{"formula": "Cd2SeTe", "sg": "P-4m2", "xc": "PET-OMAD-S (machine-learned potential)", "B0 [GPa]": 45}
{"formula": "trigonal ordered Mg0.5Hg0.5Se0.5Te0.5", "sg": "P3m1", "xc": "SevenNet-0 (machine-learned potential)", "B0 [GPa]": 38}
{"formula": "orthorhombic TaSbO5", "sg": "Cmcm", "xc": "PET-MAD-S 1.6 (machine-learned potential)", "B0 [GPa]": 203}
{"formula": "orthorhombic HfTaNb2Si8", "sg": "Imm2", "xc": "MACE-MPA-0 (machine-learned potential)", "B0 [GPa]": 173}
{"formula": "monoclinic InGaAlP3", "sg": "Cm", "xc": "SevenNet-0 (machine-learned potential)", "B0 [GPa]": 73}
{"formula": "orthorhombic Li3FeN2", "sg": "Ibam", "xc": "PET-OMat-S (machine-learned potential)", "B0 [GPa]": 95}
{"formula": "tetragonal BaSrAsCl", "sg": "P4/mmm", "xc": "BLYP", "B0 [GPa]": 30}
{"formula": "cubic AlRe3", "sg": "Fm-3m", "xc": "GGA-PBEsol", "B0 [GPa]": 321}
{"formula": "hexagonal AgAuY2O4", "sg": "P-6m2", "xc": "MACE-MPA-0 (machine-learned potential)", "B0 [GPa]": 105}
{"formula": "Sn4Se3S", "sg": "Pm-3m", "xc": "optB88-vdW", "B0 [GPa]": 52}
{"formula": "hexagonal YAg2Al3", "sg": "P6/mmm", "xc": "PET-OMat-S (machine-learned potential)", "B0 [GPa]": 87}
{"formula": "Ta3WSi8", "sg": "C2", "xc": "PET-OMat-S (machine-learned potential)", "remark": "doubtful", "B0 [GPa]": 169}
{"formula": "hexagonal K6MgTe4", "sg": "P63mc", "xc": "PET-MAD-S 1.6 (machine-learned potential)", "B0 [GPa]": 16}
{"formula": "trigonal Bi2InN3", "sg": "P-3m1", "xc": "PET-OMat-S (machine-learned potential)", "B0 [GPa]": 137}
{"formula": "Zr3InN4", "sg": "Pm-3m", "xc": "SevenNet-0 (machine-learned potential)", "B0 [GPa]": 245}
{"formula": "HfMoN2", "sg": "P-6m2", "xc": "PET-MAD-S 1.6 (machine-learned potential)", "B0 [GPa]": 204}
{"formula": "monoclinic In4Ga2P3Sb3", "sg": "Cm", "xc": "MACE-MPA-0+D3(BJ) (machine-learned potential)", "B0 [GPa]": 57}
{"formula": "monoclinic ordered AlTa0.5Nb0.5O4", "sg": "Cm", "xc": "MACE-MPA-0 (machine-learned potential)", "B0 [GPa]": 167}
{"formula": "IrCo3Si4", "sg": "R3", "xc": "PET-OMat-S (machine-learned potential)", "B0 [GPa]": 220}
{"formula": "WC-type NbN", "xc": "PBE+D3(BJ)-ATM", "B0 [GPa]": 329, "experimental value": "NbN (hexagonal epsilon, P63/mmc): bulk modulus 373 GPa (ceramic, 300 K, ultrasonic measurements)"}
{"formula": "Ta7Nb", "sg": "Im-3m", "xc": "GGA-PBE", "B0 [GPa]": 192}
{"formula": "6H-ZnSe", "sg": "P63mc", "case": "started as P63mc", "xc": "Stillinger-Weber (force field)", "B0 [GPa]": 63, "experimental value": "ZnSe (zincblende, F-43m): bulk modulus 62.4 GPa"}
{"formula": "Zr10AlSi6Sn", "sg": "P-31m", "xc": "SevenNet-l3i5 (machine-learned potential)", "B0 [GPa]": 122}
{"formula": "orthorhombic Ag2CdTl", "sg": "Pmm2", "xc": "PET-MAD-S 1.6 (machine-learned potential)", "B0 [GPa]": 53}
{"formula": "orthorhombic ordered Hf0.25Zr0.5Ti0.25N", "sg": "Pmm2", "xc": "PET-OMat-S (machine-learned potential)", "B0 [GPa]": 231}
{"formula": "ZrNF", "sg": "F-43m", "xc": "PET-MAD-S 1.6 (machine-learned potential)", "B0 [GPa]": 215}
{"formula": "tetragonal ordered Sr0.5Ba0.5F2", "sg": "P4/mmm", "xc": "PET-MAD-S 1.6 (machine-learned potential)", "B0 [GPa]": 66}
{"formula": "trigonal ordered GaTe0.25Se0.25S0.5", "sg": "P3m1", "xc": "PET-OMAD-S+D3(BJ) (machine-learned potential)", "B0 [GPa]": 38}
{"formula": "hexagonal ordered Si0.5Ge0.5", "sg": "P63/mmc", "xc": "GFN1-xTB (tight binding)", "B0 [GPa]": 104}
{"formula": "trigonal GaB5P3As3", "sg": "P3m1", "xc": "GGA-PBEsol", "B0 [GPa]": 130}
{"formula": "orthorhombic Cs2PtH3F3", "sg": "Fmm2", "xc": "GGA-PBEsol", "B0 [GPa]": 17}
{"formula": "monoclinic CdSnO3", "sg": "Cm", "xc": "MACE-MPA-0 (machine-learned potential)", "B0 [GPa]": 132, "experimental value": "CdSnO3 (phase not stated): bulk modulus 185 GPa"}